DFT results

compound, space group, system, experiment, theory, remark, result
RuCo2NiSi8, P4/mmm, +3% biaxial strain in the (001) plane, -, rSCAN, -, density of states within about 0.4 eV of the Fermi level 0.363 states/eV per atom
SrEuPt2Ge6, Amm2, -, -, PET-OMat-S (machine-learned potential), without LO-TO splitting, top optical phonon 240 cm⁻¹
SrAg2Al, R3m, lattice parameters set to SrAg2Zn values, -, r2SCAN+SOC, -, density of states within about 0.2 eV of the Fermi level 0.495 states/eV per atom; mean Fermi velocity 6.713 10⁵ m/s
WC, Cmcm, -, "WC (P-6m2): band gap = 0 eV (a metal, no gap)", HSE06 hybrid DFT, -, calculated band gap 0.00 eV
Hf6NbCr2In3, Cmmm, -, -, DFT (PBEsol), -, longitudinal speed of sound in a polycrystal 4.158 km/s; transverse speed of sound in a polycrystal 2.204 km/s; elastic Debye temperature 274.2 K
V4C2SSe, P-6m2, -, -, r2SCAN+SOC, -, energy of formation -0.78 eV per atom
In2BiSb, P-4m2, -, -, PET-OMat-S (machine-learned potential), -, mean lattice thermal conductivity at 300 K 3.888 W/(m K); lattice thermal conductivity across the c axis at 300 K 3.971 W/(m K); lattice thermal conductivity along the c axis at 300 K 3.719 W/(m K); mean lattice thermal conductivity at 300 K with a single isotope of each element 3.891 W/(m K)
CuAlSe2, P3m1, -, CuAlSe2 (I-42d): volume = 21.54 Å³/atom (diffraction), r2SCAN+SOC, -, volume 21.9 Å³ per atom
Sc2InAlN4, R-3m, +1.5% (0001) biaxial strain, -, HSE06 hybrid DFT, -, calculated smallest direct gap 3.462 eV
SnSiGe2, Fmm2, +1.5% (010) biaxial strain, -, r2SCAN meta-GGA, -, lattice constant a 4.194 Å; lattice constant b 9.793 Å; lattice constant c 10.44 Å; density 4.524 g/cm³; mean distance to the nearest neighbour 2.476 Å; shortest distance from Si to its first shell of neighbours 2.437 Å
InAl5AsSb5, P3m1, +3% (11-20) biaxial strain, -, DFT-LDA, -, "energy relative to the unstrained cell 17.99 meV/atom; mean in-plane stress, positive in tension 3.303 GPa"
Na3VS2Se2, Cmm2, -, -, DFT (PBEsol), -, volume 41.1 Å³ per atom
K2Cd2SnTe4, C2/m, -, -, r2SCAN meta-GGA, -, mean distance from the K site to its 14 nearest neighbours 4.031 Å
AuPd3In2, Amm2, on the lattice of AuAg3In2, -, N12, -, density of states within about 0.2 eV of the Fermi level 0.436 states/eV per atom
HfTeH2, R3m, -, -, HSE06 hybrid DFT, -, lattice constant a 3.577 Å; lattice constant c 14.87 Å; density 9.319 g/cm³; mean distance to the nearest neighbour 2.244 Å
Ta3VRh4, I4/mmm, -, -, DFT (PBEsol), -, density of states within about 0.2 eV of the Fermi level 0.867 states/eV per atom
N2Se3O, Cc, -, -, r2SCAN+D3(BJ), doubtful, mean electron mass 2.89 electron masses
Hg2Cd3, C2/m, -, -, MACE-MPA-0 (machine-learned potential), doubtful: it relaxed to a cell whose proportions differ from the given one's by over 8%, energy of formation 0.01 eV per atom
Hf2Ta3Pt, R-3m, -, -, DFT (PBEsol), -, lowest optical phonon at the zone centre (negative if imaginary) 80.66 cm⁻¹
MoRu, P2_1/m, -, -, DFT (PBEsol), -, "density of states within about 0.2 eV of the Fermi level 1.058 states/eV per atom; Drude plasma energy (mean over directions) 7.662 eV; resistivity times mean free path, ρλ (mean over directions) 5.105 10⁻¹⁶ Ω m²"
LaTiCu2Ga, I-4m2, -, -, optB86b-vdW, -, energy of formation -0.27 eV per atom
Al4O4I3Br, Cm, -, -, r2SCAN+D3(BJ), -, mean distance from the Al site to its 4 nearest neighbours 1.931 Å
W3Fe5, P4/mmm, -, -, PBEsol+SOC, -, net moment 1.18 μB per atom
Ba2TiNbO6, Fm-3m, at 6 GPa, -, r2SCAN meta-GGA, -, resistivity at 300 K 15.1 μΩ cm
Hf2Ti2O, P4/mmm, uniaxial strain ∥ [110]: +1%, -, DFT (PBEsol), -, "density of states within about 0.2 eV of the Fermi level 0.841 states/eV per atom; energy relative to the unstrained cell 0.932 meV/atom; uniaxial stress, positive in tension 2.224 GPa"
monoclinic HfO2, P2_1/c, P = 2 GPa, HfO2 (P21/c): bulk modulus = 195 GPa (X-ray diffraction under pressure), DFT (PBEsol), -, bulk modulus 197 GPa
ZrTaGa, Imma, -, -, r2SCAN+SOC, -, energy of formation -0.36 eV per atom
Ba2SrRuO6, R-3, -, -, DFT (PBEsol), not the ground state, elastic constant C44 11.92 GPa; largest spin moment on one atom 1.059 μB
NaAgPtBr6, P312, -, -, HSE06 hybrid DFT, doubtful: two programs disagree under PBEsol, density 4.844 g/cm³
CSi2, I4_1/amd, -, -, r2SCAN meta-GGA, -, calculated band gap 0.00 eV
CsKAgSb, P2_1/m, "biaxially strained by -3.6% in the (001) plane, cell otherwise fixed", -, r2SCAN meta-GGA, -, lowest optical phonon at the zone centre (negative if imaginary) 45.91 cm⁻¹
Ta5WLi4, Cmmm, -, -, r2SCAN meta-GGA, -, volume 17.3 Å³ per atom